First-principles data

The (101) facet of In8Cu7NaTe16 in I-4 was studied in r²SCAN (remark: may be polar), where its specific surface energy equals 0.40 J m⁻².

trirutile nickel tantalate was studied in r2SCAN+rVV10, where its ΔHf equals -2.74 eV atom⁻¹.

Within r²SCAN, YAM (yttrium aluminum monoclinic) is found to have a ΔHf of -3.70 eV atom⁻¹.

γ-Sr2GeSe4 was studied in r2SCAN+rVV10, where its crystallographic density Dx equals 4.66 g/cm^3, its signed distance to the hull of all other phases (positive above) equals -12 meV per atom and its cohesive energy (E_coh) equals 4.19 eV atom⁻¹. In experiments on it, the density is 4.66 g/cm³ (orthorhombic, calculated from lattice parameters).

Within the study of doping limits (r2SCAN, against HSE06's band edges), MgCdZn2Te4 in I-4 is found to have a p-type doping limit relative to the valence band maximum of -0.17 eV, an n-type Fermi-level limit below EC of 0.16 eV and a doping limit (lesser of n-type and p-type) of -0.17 eV.

Ga2AgMg5 in Pbam was studied in r²SCAN, where its ΔHf equals -0.13 eV atom⁻¹.

Within a hybrid's calculation of manganese's light (HSE06 ΔSCF on r2SCAN+U's structure, scaled to measurement), triclinic magnesium pyroborate is found to have a photon energy of Mn(II) emission of 1.961 eV.

Within HSE, gallium antimonide is found to have a ΔHf of -0.25 eV atom⁻¹. Measurements on it find a formation enthalpy of -41.9 kJ/mol.